Calculated properties

With r2SCAN meta-GGA, we obtain for lanthanum disilicide (LaSi$_2$) (space group P4$_2$/mmc) a total magnetic moment per atom of 0.00 μ_B/atom. With r2SCAN meta-GGA, we obtain for Nb$_2$BC (space group P$\bar{3}$m1) a theoretical density of 7.44 g/cm³, an energy above the convex hull of competing phases of 137 meV per atom, a cohesive energy of the solid of 7.29 eV atom⁻¹ and a DOS(E$_F$) of 0.37 per eV per atom. With DFT (PBEsol), we obtain for PbK$_4$O$_3$ (space group P$\bar{1}$) a mean atomic volume of 23.2 A^3/atom. In the lab, PbK4O3 (Pbca) shows a volume of 21.81 Å³/atom (diffraction). Calculations on ZnNiY (space group Pnma) with DFT (PBE) yield a total magnetic moment per atom of 0.00 μ_B/atom.